Simulation summary

Q: What does PET-OMAD-S (machine-learned potential) give for InAlN2 in P3m1?
A: The volume is 12.9 Å³ per atom.

Q: What does PET-OMat-S (machine-learned potential) give for InGaAlSb3 in P3m1?
A: The volume is 32.3 Å³ per atom.

Q: What does DFT-PBEsol give for CoTiNi2Ge4 in Pm?
A: The volume is 14.1 Å³ per atom.

Task: estimate the DFT-PBE result for ZrCo3Si7 in R-3c.
Answer: volume 13.1 Å³ per atom

Q: What does DFT-PBE give for Ge9Si in R3m ((10-10)-plane biaxial strain: +3%)?
A: The volume is 24.5 Å³ per atom.

Task: estimate the DFT-r2SCAN result for NbIrCo2 in P4/mmm.
Answer: volume 12.9 Å³ per atom

Task: estimate the revPBE result for TaNbC2 in P-6m2 ((0001)-plane biaxial strain: -0.8%).
Answer: volume 13.1 Å³ per atom

Q: What does vdW-DF2 give for InGaP2 in P3m1 (pressure: 6 GPa)?
A: The volume is 23.5 Å³ per atom.

Q: What does DFT-PBEsol give for Ir5Co3Al8 in Pmmm?
A: The volume is 12.6 Å³ per atom.

Q: What does DFT-r2SCAN give for Ba2ZrPbO6 in Fm-3m ((111)-plane biaxial strain: -1.5%)?
A: The volume is 15.0 Å³ per atom.

Task: estimate the PET-OMat-S+D3(BJ) (machine-learned potential) result for 1T-HfSe2 ((0001)-plane biaxial strain: +1%).
Answer: volume 24.6 Å³ per atom

Q: What does PET-OMat-S (machine-learned potential) give for W2CrReO12 in Imm2?
A: The volume is 13.9 Å³ per atom.

Q: What does vdW-DF-cx give for 1T-PtSe2 ((0001)-plane biaxial strain: -1%)?
A: The volume is 20.8 Å³ per atom.
In the lab, unstrained PtSe2 (P-3m1) shows a volume of 20.18 Å³/atom (diffraction).

Q: What does DFT-PBE give for RhIrO4 in Cmmm?
A: The volume is 10.8 Å³ per atom.

Q: What does PET-OMAD-S (machine-learned potential) give for Pt5PdGe2Si in Amm2 (pressure: 9 GPa)?
A: The volume is 14.2 Å³ per atom.

Task: estimate the DFT-PBE result for CaCu3Zn2 in Cmmm ((010)-plane biaxial strain: -3%).
Answer: volume 15.7 Å³ per atom

Task: estimate the PET-MAD-S 1.6 (machine-learned potential) result for TeMoO6 in P4/mmm (at 5 GPa).
Answer: volume 13.3 Å³ per atom

Q: What does MACE-MPA-0 (machine-learned potential) give for SrHg in Pm-3m?
A: The volume is 32.8 Å³ per atom.
Measurements on SrHg (Pm-3m) find a volume of 30.16 Å³/atom (diffraction).

Task: estimate the CHGNet 0.3.0 (machine-learned potential) result for Hg4ZnSe5 in R3m (+1% biaxial strain in the (0001) plane).
Answer: volume 29.4 Å³ per atom

Task: estimate the GFN1-xTB (tight binding) result for Bi3Te2Se in P3m1.
Answer: volume 29.3 Å³ per atom

Task: estimate the PBE+D3(BJ) result for MoVS4 in P-6m2 (+1% biaxial strain in the (0001) plane).
Answer: volume 17.1 Å³ per atom

Q: What does DFT-PBE give for In2Ga3PAs4 in R3m?
A: The volume is 25.7 Å³ per atom.

Task: estimate the DFT-r2SCAN result for Sr2HfZrO6 in Pmm2 (at 12 GPa) (remark: doubtful).
Answer: volume 13.2 Å³ per atom

Task: estimate the DFT-PBE result for HfZr3O8 in P1 ((001)-plane biaxial strain: -4.5%).
Answer: volume 11.4 Å³ per atom

Q: What does MACE-MPA-0 (machine-learned potential) give for MnCoPdNi in Pmm2 (-1% biaxial strain in the (001) plane)?
A: The volume is 12.8 Å³ per atom.

Task: estimate the DFT-r2SCAN result for LaMnZn2 in P4/mmm.
Answer: volume 19.7 Å³ per atom

Task: estimate the DFT-r2SCAN result for KLaZr2O6 in I-42m (-1.2% biaxial strain in the (001) plane).
Answer: volume 13.7 Å³ per atom

Task: estimate the DFT-r2SCAN result for Zr5CuSn3 in P63/mcm (-1.5% [0001] uniaxial strain).
Answer: volume 21.0 Å³ per atom

Task: estimate the DFT-PBEsol result for HfTiO4 in P21.
Answer: volume 10.4 Å³ per atom

Task: estimate the DFT-PBEsol result for ScInAl2Se6 in R3.
Answer: volume 22.4 Å³ per atom

Task: estimate the DFT (LDA) result for Mg2PdZn in P4/mmm (-2% [110] uniaxial strain).
Answer: volume 15.5 Å³ per atom

Task: estimate the DFT-PBEsol result for TaCoNiSi2 in I-4m2.
Answer: volume 12.5 Å³ per atom